Simulation summary

| Formula | Space group | System | Method | Remark | Result | observed |
|---|---|---|---|---|---|---|
| (101) SrCu₄Ga₄ surface | I4/m | 7.9 Å thick film | HSE | - | density of states N(E) averaged over approximately EF ± 0.2 eV 0.335 states/eV per atom | - |
| Pt₂CuAl₆ | Immm | neutral Al-on-Cu antisite defect, 36-atom cell, μi = μi(pure element) | MACE-MPA-0 (machine-learned potential) | - | formation enthalpy 0.78 eV | - |
| NiAs-type SnCu | - | Ag incorporated on the Cu sublattice, 1-in-16 replacement | r2SCAN+rVV10 | doubtful | density of states N(E) averaged over approximately EF ± 0.4 eV 0.285 states/eV per atom | - |
| In₃AlP₂Sb₂ | Pm | Cd incorporated on the In sublattice (site 3 of 3), 1-in-12 replacement | GGA-PBEsol | - | density of states N(E) averaged over approximately EF ± 0.4 eV 0.110 states/eV per atom | - |
| Zr₂TiPtS₈ | P2/m | - | r2SCAN+D3(BJ) | doubtful | electron effective mass 0.72 m0 | - |
| ReSSe | I4̄m2 | - | HSE | - | calculated maximum gap around the Fermi energy 1.026 eV; calculated energy gap between occupied and unoccupied states 1.026 eV | ReSSe (alloy, P-1): optical gap = 1.39 eV (exciton peak in optical absorption) |
| Cd3ZnS3Te | P3m1 | (11-20) surface, 4.1 Å film | PET-OMAD-S+D3(BJ) (machine-learned potential) | - | surface energy σ 0.44 J/m^2 | - |
| Sc4TiIr5 | P4/mmm | (110) surface, 4.4 Å film | HSE | doubtful: it includes the strain energy of another functional's geometry | surface energy σ 1.97 J/m^2 | - |
| Al2SiSe | I-42d | (110) surface, 8.0 Å film | HSE | - | calculated lowest direct band-gap energy E_dir 1.491 eV | - |
| Ta₅Cu | C2/m | - | r²SCAN | - | density of states N(E) averaged over approximately EF ± 0.2 eV 0.793 states/eV per atom | - |
| Sc₂HfTaC₄ | P2/m | - | GGA-PBEsol | - | density of states N(E) averaged over approximately EF ± 0.4 eV 0.312 states/eV per atom | - |
| TiAgAl₃ | P3m1 | - | OFR2 | - | density of states N(E) averaged over approximately EF ± 0.4 eV 0.600 states/eV per atom | - |
| Y₅InGa₂ | Fmmm | Tl incorporated on the In sublattice, 1-in-4 replacement | DFT-LDA | - | density of states N(E) averaged over approximately EF ± 0.4 eV 1.077 states/eV per atom | - |
| Ba₃YFe₂O₉ | P3̄m1 | neutral missing Ba atom (site 2 of 2), 30-atom cell, μi = μi(pure element) | r²SCAN | doubtful | formation enthalpy 8.59 eV | - |
| Cs₂LaBiSe₄ | P2/m | Zn incorporated on the Bi sublattice, 1-in-4 replacement | GGA-PBEsol | - | calculated maximum gap around the Fermi energy 2.075 eV; calculated energy gap between occupied and unoccupied states 0.000 eV | - |
| Ta₂WMoO₁₁ | R3m | - | HSE | - | calculated band gap 4.17 eV | - |
| Pt₂Si | P31m | Nb incorporated on the Pt sublattice (4-fold site), 1-in-18 replacement | GGA-PBEsol | - | cell length c 3.565 Å | - |
| V₂Co₂SiGe | P4̄m2 | - | SCAN | - | calculated band gap 0.86 eV | - |
| Mn₂CoO₆ | - | ultrathin sheet | HISS | - | EA 6.39 eV | - |
| MgHfZn | P4/nmm | (100) surface, 9.6 Å film | HSEsol+SOC | - | work function 3.51 eV | - |
| SrSnGeO5 | C2/c | In substituting for Ge, 1 in 4 | HSE | - | calculated maximum gap around the Fermi energy 2.642 eV; calculated energy gap between occupied and unoccupied states 0.872 eV; total magnetization of the cell 1 μ_B; highest spin moment of any atom 0.378 μ_B | - |
| NbSn₂ | I4/mmm | - | HSE | doubtful: it includes the strain energy of another functional's geometry | heat of formation -0.11 eV atom⁻¹ | - |
| (100) Al₅As₃Sb₂ surface | Imm2 | 8.3 Å thick film | GGA-PBEsol | - | calculated lowest direct band-gap energy E_dir 0.925 eV | - |
| cubic BaZrO3 | Pm-3m | - | HSE | - | lattice parameter a 4.194 Å | a = 4.19 Å |
| KSnFI2 | P21/m | Te substituting for I (5-fold site), 1 in 12 | ωB97X | - | calculated energy gap between occupied and unoccupied states 5.103 eV; total magnetization of the cell 1 μ_B; highest spin moment of any atom 0.308 μ_B | - |
| CrFeNi₁₄ | P4/mmm | Au incorporated on the Ni sublattice (site 1 of 5), 1-in-28 replacement | r²SCAN | - | lattice parameter a 4.993 Å; cell length c 7.058 Å; average distance from the impurity site to the 12 nearest atoms 2.565 Å; change in average atomic volume 2.215 % | - |
| Na₂ScAgF₆ | R3 | O incorporated on the F sublattice (4-fold site), 1-in-24 replacement | r²SCAN | - | total magnetization of the cell 1 μ_B; highest spin moment of any atom 0.437 μ_B | - |
| (001) Zr₂TiN₂ surface | C2/m | 11.3 Å thick film | r2SCAN+D3(BJ) | - | density of states N(E) averaged over approximately EF ± 0.2 eV 0.534 states/eV per atom | - |
| Ti3MoGa2 | P4/mmm | In substituting for Ga, 1 in 8 | DFT-LDA | doubtful: it includes the strain energy of another functional's geometry | energy of substitution 0.75 eV | - |
| (100) Ga₃NPAs surface | Imm2 | 3.7 Å thick film | HSE | - | surface energy σ 0.48 J/m^2 | - |
| GaAl₃N₂As₂ | P3m1 | Te incorporated on the As sublattice (next to 4 Al), 1-in-8 replacement | MS2 | doubtful: it includes the strain energy of another functional's geometry | energy of substitution 0.94 eV | - |
| MoCrC | P3m1 | neutral missing Cr atom, 27-atom cell, μi = μi(pure element) | PET-OMat-S (machine-learned potential) | - | formation enthalpy 2.64 eV | - |